* MgZnO2 (Cm), Cm order with 50% unlike pairs: DFT (PBE) density 4.115 g/cm³, mean distance to the nearest neighbour 1.990 Å, lattice constant a 11.91 Å, lattice constant b 3.302 Å, lattice constant c 7.718 Å, β of the conventional cell 104.0 °
* PtRuGeSi (P4mm): DFT (PBEsol) density 11.47 g/cm³, mean distance to the nearest neighbour 2.484 Å, lattice constant a 3.326 Å, lattice constant c 5.194 Å, mean distance from the Ru site to its 6 nearest neighbours 2.528 Å
* CdPbSSe (P3m1): DFT (PBE) density 5.504 g/cm³, mean distance to the nearest neighbour 2.719 Å, lattice constant a 4.359 Å, lattice constant c 15.79 Å, mean distance from the Pb site to its 4 nearest neighbours 2.928 Å
* WReS4 (P-6m2): rev-vdW-DF2 density 7.731 g/cm³, mean distance to the nearest neighbour 2.411 Å, lattice constant a 3.182 Å, lattice constant c 12.21 Å, mean distance from the W site to its 6 nearest neighbours 2.420 Å
* rock-salt SnSe (Fm-3m): r2SCAN+rVV10 density 6.125 g/cm³, mean distance to the nearest neighbour 2.992 Å, lattice constant a 5.985 Å, shortest distance from Sn to another atom 2.992 Å; vs observed: a = 6.02 Å (halite, 298 K); SnSe (Pnma): density = 6.179 g/cm³ (273 K)
* Zn2GeGa5 (P3m1): r2SCAN meta-GGA density 5.783 g/cm³, mean distance to the nearest neighbour 2.544 Å, lattice constant a 4.103 Å, lattice constant c 10.87 Å, mean distance from the Zn site to its first shell of neighbours 2.658 Å
* LiMg3 (Fm-3m): DFT (PBE) density 1.536 g/cm³, mean distance to the nearest neighbour 3.038 Å, lattice constant a 7.016 Å, mean distance from the Mg site to its 12 nearest neighbours 3.195 Å
* Mg3Cd (Pm-3m): DFT (PBEsol) density 3.611 g/cm³, mean distance to the nearest neighbour 3.112 Å, lattice constant a 4.401 Å, mean distance from the Cd site to its 12 nearest neighbours 3.112 Å
* wurtzite BP (P6_3mc): DFT (PBEsol) density 3.004 g/cm³, mean distance to the nearest neighbour 1.952 Å, lattice constant a 3.180 Å, lattice constant c 5.275 Å, mean distance from the P site to its 4 nearest neighbours 1.958 Å; vs observed: BP (cubic, F-43m): density = 2.9 g/cm³ (298 K)
* K2Sb2TiS6 (P-3): DFT (PBEsol) density 3.371 g/cm³, mean distance to the nearest neighbour 2.607 Å, lattice constant a 6.626 Å, lattice constant c 7.281 Å, mean distance from the Ti site to its 6 nearest neighbours 2.445 Å
* TaZrC2 (P4/mmm): DFT (PBE) density 10.24 g/cm³, mean distance to the nearest neighbour 2.281 Å, lattice constant a 3.245 Å, lattice constant c 4.562 Å, mean distance from the Zr site to its 6 nearest neighbours 2.290 Å
* Ga3AlO6 (R3): DFT (PBEsol) density 5.849 g/cm³, mean distance to the nearest neighbour 1.908 Å, lattice constant a 4.948 Å, lattice constant c 13.34 Å, mean distance from the Ga site to its 6 nearest neighbours 2.005 Å
* ordered Hf0.5Zr0.5O2 (P2/c): DFT (PBEsol) density 6.602 g/cm³, mean distance to the nearest neighbour 2.052 Å, lattice constant a 5.639 Å, lattice constant b 5.639 Å, lattice constant c 5.984 Å, β of the conventional cell 118.1 °
* Pb6C5Ge (P3m1): DFT-LDA density 9.730 g/cm³, mean distance to the nearest neighbour 2.295 Å, lattice constant a 3.759 Å, lattice constant c 19.19 Å, mean distance from the Pb site to its first shell of neighbours 2.282 Å
* ordered CdSe0.5Te0.5 (P-4m2): DFT (PBEsol) density 5.749 g/cm³, mean distance to the nearest neighbour 2.695 Å, lattice constant a 4.458 Å, lattice constant c 6.269 Å, shortest distance from Cd to another atom 2.664 Å
* Ba2MnFeO6 (P4/mmm): DFT (PBEsol) density 6.703 g/cm³, mean distance to the nearest neighbour 2.113 Å, lattice constant a 3.906 Å, lattice constant c 7.818 Å, mean distance from the Ba site to its 12 nearest neighbours 2.763 Å
* W2MoTaS8 (P3m1): PBE+D3(BJ) density 7.049 g/cm³, mean distance to the nearest neighbour 2.420 Å, lattice constant a 3.190 Å, lattice constant c 24.09 Å, mean distance from the Ta site to its 6 nearest neighbours 2.444 Å
* Ta2Se5 (Cmmm): DFT (PBE) density 6.236 g/cm³, mean distance to the nearest neighbour 2.517 Å, lattice constant a 5.165 Å, lattice constant b 15.58 Å, lattice constant c 5.006 Å, mean distance from the Se site to its first shell of neighbours 2.555 Å
* PbZn5STe5 (P3m1): r2SCAN meta-GGA density 5.678 g/cm³, mean distance to the nearest neighbour 2.606 Å, lattice constant a 4.262 Å, lattice constant c 22.38 Å, mean distance from the Pb site to its 4 nearest neighbours 3.118 Å
* CeCo2Ga2 (I4/mmm): DFT (PBEsol) density 8.329 g/cm³, mean distance to the nearest neighbour 2.488 Å, lattice constant a 4.044 Å, lattice constant c 9.688 Å, mean distance from the Co site to its 4 nearest neighbours 2.328 Å
* BaSrZr2O6 (P4/mmm): DFT (PBEsol) density 5.841 g/cm³, mean distance to the nearest neighbour 2.239 Å, lattice constant a 4.152 Å, lattice constant c 8.302 Å, mean distance from the Zr site to its 6 nearest neighbours 2.076 Å
* spinel CoNi2S4, -1.2% biaxial strain in the (001) plane: DFT (PBEsol) density 5.205 g/cm³, mean distance to the nearest neighbour 2.132 Å, shortest distance from Co to its first shell of neighbours 2.089 Å, longest distance from Co to its first shell of neighbours 2.089 Å, strain normal to the (001) plane 0.924 %
* columbite-type SnO2: r2SCAN meta-GGA density 6.996 g/cm³, mean distance to the nearest neighbour 2.038 Å, lattice constant a 4.739 Å, lattice constant b 5.753 Å, lattice constant c 5.248 Å, mean distance from the Sn site to its 6 nearest neighbours 2.072 Å; vs observed: a = 4.714, b = 5.727, c = 5.214 Å (powder, X-ray diffraction, on the paper's own axes); SnO2 (cassiterite, P42/mnm): density = 6.95 g/cm³ (single crystal)
* Ba2PbSnO6 (P4/mmm): DFT (PBE) density 7.493 g/cm³, mean distance to the nearest neighbour 2.278 Å, lattice constant a 6.021 Å, lattice constant c 4.258 Å, mean distance from the Sn site to its 5 nearest neighbours 2.085 Å